Computed values

Task: estimate the revTPSS result for NbMoV8Si6 (space group I-42m).
Answer: calculated band gap 0.00 eV

Task: estimate the HSE06@PBE result for the HfSiC2 (11-20) surface (space group R3m, no. 160) (t_film = 9.8 Å).
Answer: calculated band gap 1.50 eV

Q: What does DFT-r2SCAN give for the L12 TiZn3 (111) surface (t_film = 11.1 Å)?
A: The calculated band gap is 0.00 eV.

Task: estimate the DFT-PBE result for the Ta2O5 (010) surface (space group Cmmm, no. 65) (t_film = 13.1 Å).
Answer: calculated band gap 0.94 eV
Experimentally, bulk Ta2O5 (Amm2) has a band gap of 4.0 eV (powder, diffuse reflectance).

Q: What does DFT-HSE06 give for the wolframite-type MgWO4 (010) surface (space group P2/c, no. 13) (t_film = 11.5 Å)?
A: The calculated band gap is 4.96 eV.
As measured, bulk MgWO4 (wolframite, monoclinic, P2/c) has a band gap of 4.06 eV.

Q: What does HSE06@PBE give for the baddeleyite-type HfO2 (010) surface (t_film = 5.2 Å)?
A: The calculated band gap is 3.46 eV.
In experiments on bulk HfO2 (monoclinic, P21/c), the band gap is 6.0 eV (approximate).

Q: What does DFT-PBEsol give for the ordered PbTe0.5S0.5 (11-20) surface (space group R-3m, no. 166) (t_film = 4.4 Å)?
A: The calculated band gap is 1.48 eV.

Q: What does DFT-HSE06 give for Sn2Ge3Se2Te3 (space group Cm, no. 8) (remark: doubtful: the step to a band edge, which was taken from another method's bands, may not hold here)?
A: The calculated band gap is 0.00 eV.

Q: What does DFT-PBE give for 3R-LaCuO2?
A: The calculated band gap is 2.49 eV.

Task: estimate the DFT-HSE06 result for MgZn2O3 (space group Cm, no. 8).
Answer: calculated band gap 3.11 eV
When MgZn2O3 (alloy, P63mc) is measured, the band gap is 3.99 eV (film, optical transmission).

Q: What does HSE06+D3(BJ) give for the B4 MgO (11-20) surface (t_film = 5.0 Å)?
A: The calculated band gap is 4.23 eV.
In the lab, bulk MgO (Fm-3m) shows a band gap of 7.8 eV.

Task: estimate the DFT-r2SCAN result for the CdHg2Zn2Te5 (010) surface (space group Imm2, no. 44) (t_film = 8.9 Å).
Answer: calculated band gap 1.22 eV